Simulation summary

r²SCAN gives β-ZnP2 in #14 a −ΔE_rxn for O2 uptake of 6.33 eV per molecule and a relative mass taken up as O2 in the first step of 75.4 %.
r²SCAN predicts that Y3Ga5O12 garnet has an ε_elec from r2SCAN of 3.84. Experiment gives it an electronic permittivity of 3.72 (garnet).
r²SCAN gives a Cu2MnSiSe4(010) slab in #31 an ionization energy of 5.15 eV.
r²SCAN+U predicts that the (011) surface of NiC2O4 in P21/c has a surface formation energy of 0.35 J/m^2.
r²SCAN+rVV10 predicts that β-Na2S2 has a volume per atom of 21.4 A^3/atom. In the lab, Na2S2 (R-3m) shows a volume of 26.23 Å³/atom (diffraction).
r²SCAN gives a half-Heusler VRuSb(111) slab in #216 (remark: may be polar) a surface formation energy of 1.87 J/m^2.
r²SCAN predicts that a Mn2VGe(100) slab in #225 has a surface formation energy of 1.50 J/m^2.
r²SCAN predicts that Na2BeCl4 in #62 has a density of 2.00 g/cc, an energy above the convex hull of competing phases of -20 meV per atom and a cohesive energy of the solid of 3.52 eV/atom.